DFT results

We ran r2SCAN+rVV10 on CuSc2O in R3m and found that its mean atomic volume is 14.4 Å^3/atom.

When InGaAl2N4 in R3m is calculated with DFT (LDA), the mean atomic volume is 11.6 Å^3/atom.

We ran DFT (r2SCAN) on CdHgO2 in I-42d and found that its mean atomic volume is 17.0 Å^3/atom. Experiment gives CdHgO2 (C2/m) a volume of 15.04 Å³/atom (diffraction).

When SnGe in P-3m1 (-0.8% biaxial strain in the (0001) plane) is calculated with DFT (PBEsol), the mean atomic volume is 28.4 Å^3/atom.

We ran DFT (PBEsol) on gallium monoarsenide and found that its mean atomic volume is 22.7 Å^3/atom. When it is measured, the volume is 22.59 Å³/atom (diffraction).

We ran rSCAN on Ca2AsCl in P4/mmm and found that its mean atomic volume is 25.6 Å^3/atom.

When Na2Pb2S3 in C2/m is calculated with DFT (LDA), the mean atomic volume is 27.3 Å^3/atom.

We ran vdW-DF3-opt1 on BaAg2Ga3 in P6/mmm and found that its mean atomic volume is 21.0 Å^3/atom.